Computed values

According to HSEsol, orthorhombic Al3As2Sb [Imm2] has a calculated bandgap of 1.6 eV.

According to MS2, a (0001)-oriented slab of Pb (about 12 Å thick, with Ge for the outermost Pb) has a calculated bandgap of 0.0 eV.

At the PBE+D3(BJ) level, the (100) surface plane of tetragonal SrCdSbF [P4/nmm] (4.4 Å film) shows a calculated bandgap of 0.4 eV.

At the PBEsol level, a (11-20) film of Ce2NAs (about 8 Å thick (on the ordered crystal's own axes), with Y for the outermost Ce) shows a calculated bandgap of 0.0 eV.

According to HSE03, the (010) surface plane of monoclinic Y2ScInN4 [C2/m] (6.7 Å film) has a calculated bandgap of 1.6 eV.

As measured, HfO2 (phase not stated) has a band gap of 6.0 eV (gate dielectric). At the HSE06@PBE level, the (100) surface plane of t-HfO2 (7.2 Å film) shows a calculated bandgap of 5.6 eV.

According to PBE, orthorhombic TiHf2NbO8 [Pmmm] has a calculated bandgap of 0.0 eV.

According to PBEsol, the (010) surface of VPtNi [Imm2] (7.3 Å film) has a calculated bandgap of 0.0 eV.

According to LDA, GeSb2Se2Te2 [R-3m] has a calculated bandgap of 0.0 eV.

At the HSE06 level, the (11-20) surface plane of rhombohedral Al2CTe [R3m] (3.6 Å film) shows a calculated bandgap of 2.2 eV.

At the PBE+D3(BJ) level, monoclinic Sb4SeS5 [Cm] shows a calculated bandgap of 0.2 eV.

According to HSEsol, the (100) surface plane of orthorhombic Ga3PAsSb [Imm2] (6.0 Å film) has a calculated bandgap of 0.0 eV.

Experimentally, bulk AlP (zincblende, F-43m) has a band gap of 2.45 eV (298 K, indirect). According to HSE06@PBE, the (110) surface plane of zinc blende AlP (5.8 Å film) has a calculated bandgap of 1.1 eV.

At the PBE level, the (010) surface plane of orthorhombic Ta3CN2 [Amm2] (13.7 Å film) shows a calculated bandgap of 0.0 eV.

According to r2SCAN, the (001) surface plane of tetragonal RuPd2NiGe2 [P-4m2] (19.2 Å film) has a calculated bandgap of 0.0 eV.

According to LDA, the (0001) surface of MgAl2 [P-3m1] (21.5 Å film) has a calculated bandgap of 0.0 eV.

According to rev-vdW-DF2, the (010) surface plane of orthorhombic ZrTa2C3 [Pmmn] (6.8 Å film) has a calculated bandgap of 0.0 eV.

According to LDA, the (11-20) surface plane of hexagonal HfSiC2 [P6_3mc] (8.3 Å film) has a calculated bandgap of 1.0 eV.

According to optB86b-vdW, orthorhombic In2GaN3 [Cmc2_1] (remark: doubtful: the gap is so narrow that the bands may be crossed or inverted) has a calculated bandgap of 0.1 eV.

According to rVV10, the (110) surface plane of tetragonal SnTiO4 [I4_1md] (9.5 Å film) has a calculated bandgap of 2.2 eV.

At the HSE06@PBE level, the (11-20) surface of ZnSiN2 [R3m] (7.6 Å film) shows a calculated bandgap of 2.6 eV.

As measured, NbB (Cmcm) has a band gap of 0 eV (a metal, no gap). At the r2SCAN level, CrB-type NbB [Cmcm] shows a calculated bandgap of 0.0 eV.

According to r2SCAN, an isolated sheet of orthorhombic WMoTe4 [Pmma] (2 layers) has a calculated bandgap of 1.1 eV.

At the PBE level, the (100) surface of Ni2GeSi [P21] (13.6 Å film) shows a calculated bandgap of 0.0 eV.

In the lab, ZnO (phase not stated) shows a band gap of 3.35 eV (bulk, listed as optical band gap). At the HSE06@PBE level, B1 ZnO shows a calculated bandgap of 2.4 eV.

At the HSE06 level, triclinic SnGeTeSe [P1] shows a calculated bandgap of 0.2 eV.

According to r2SCAN, rhombohedral ZrVWC2 [R3m] has a calculated bandgap of 0.0 eV.

At the HSE06@PBE level, CaHF [F-43m] shows a calculated bandgap of 6.2 eV.

According to HSE06@PBE, anticotunnite Cs2Se has a calculated bandgap of 2.8 eV.

At the r2SCAN level, trigonal HfSn3Se8 [P-3m1] shows a calculated bandgap of 0.3 eV.

According to r²SCAN+D4, rhombohedral Sb2Se2Te [R-3m] has a calculated bandgap of 0.6 eV.

According to HSE06@PBE, a (110)-oriented slab of CdS (about 10 Å thick, with Te for the outermost S) has a calculated bandgap of 1.6 eV.